orthorhombic NaBH4 (Cmc21, #36); PBE; average volume per atom 11 Å³ per atom
Ca2CoO2Br2 (P3m1); r2SCAN+U+rVV10; mass density 4.07 g/cm³; energy relative to competing phases 185 meV atom⁻¹
trigonal Bi2Ge2S5 (P-3m1, #164); PBE; magnetization M 0.0 μB/atom
tetragonal Li8GdCu (P4/mmm, #123); r²SCAN; magnetization M 0.0 μB/atom
tetragonal Cs2PbBrF5 (I4mm, #107); r2SCAN+rVV10; mass density 5.27 g/cm³; atomization energy per atom 3.60 eV/atom
triclinic Pb6Te5I2 (P-1, #2); HSE06; calculated band gap 1.5 eV
orthorhombic BeGeP2 (Pna21, #33); HSE06; calculated band gap 1.5 eV
tetragonal Cr3CAs (I4/mcm, #140); r²SCAN; average volume per atom 12 Å³ per atom
monoclinic Ba2Sr48Zn21 (P2/m, #10); r²SCAN; mass density 3.29 g/cm³; energy relative to competing phases 32 meV atom⁻¹; atomization energy per atom 1.80 eV/atom; DOS(E_F) 1.03 per eV per atom
rhombohedral Cu3Be2F13 (R-3, #148), transition: Curie; PBE force theorem; Weiss constant θ from force-theorem J_ij -239 K
orthorhombic RbScF4 (Cmcm, #63); r2SCAN+rVV10; shear elastic modulus 21.1 GPa; modulus of elasticity 50.7 GPa
monoclinic SrNiF5 (C2/c, #15); r2SCAN+U; magnetization M 0.0 μB/atom
RbKSrWO5 (P4/nmm); TASK; calculated TASK lowest direct band gap minus fundamental band gap 0.00 eV
sapphire (Al2O3); the RPA on formation and cohesion (on PBEsol's orbitals); formation energy in the random phase approximation -3.33 eV/atom; E_coh (RPA) 6.05 eV/atom; vs experimental value: formation enthalpy = -1675.7 kJ/mol (corundum, single crystal, 298.15 K, combustion calorimetry), cohesive energy = 731 kcal/mol (corundum)
monoclinic CrCl3; PBEsol+DMFT at 600 K, paramagnetic; max. local √⟨m_z²⟩ (DMFT) 3.21 Bohr magnetons; largest long-time local moment (z component, paramagnetic DMFT) 3.0 Bohr magnetons; calculated energy gap of the paramagnetic state from dynamical mean-field theory 2.1 eV; vs experimental value: optical gap = 3.1 eV (monoclinic layered, optical transmission)
CdTiTeO6 (P21); r²SCAN; average volume per atom 12 Å³ per atom
NaCaAlF6 (P321); GW (G0W0@r2SCAN); calculated band gap 12.5 eV
hexagonal BiBO3 (P6322, #182); r2SCAN+rVV10; mass density 6.85 g/cm³; energy relative to competing phases 47 meV atom⁻¹; atomization energy per atom 5.48 eV/atom
hexagonal YPt2Al (P63/mmc, #194); r²SCAN; mass density 11.27 g/cm³; energy relative to competing phases 18 meV atom⁻¹; atomization energy per atom 6.03 eV/atom; DOS(E_F) 0.49 per eV per atom
trigonal LuHgAsTe (P3m1, #156); r2SCAN+rVV10; E_form -0.8 eV/atom
orthorhombic La2Mn3O9 (Cmmm, #65); r²SCAN; average volume per atom 11 Å³ per atom
hexagonal WOCl2 (P63/m, #176); r2SCAN+rVV10; mass density 4.59 g/cm³; atomization energy per atom 4.83 eV/atom; DOS(E_F) 0.463 per eV per atom; vs experimental value: WOCl2 (monoclinic): density = 5.92 g/cm³
rhombohedral AlMoO3 (R32, #155); r2SCAN+U; calculated band gap 4.2 eV
hexagonal RbVF3 (P63/mmc, #194), transition: Néel; r2SCAN+U fit to orders; mean-field T_N from exchange constants fitted to magnetic orderings 384 K; paramagnetic Curie temperature θ_p by total-energy mapping of magnetic orders -387 K; magnon band width W_mag (fit to spin configurations) 53 meV; magnon velocity v_m by energy-mapping analysis 20.0 km/s; vs experimental value: RbVF3 (cubic perovskite, Pm-3m): Curie-Weiss temperature = -190 K (magnetic susceptibility)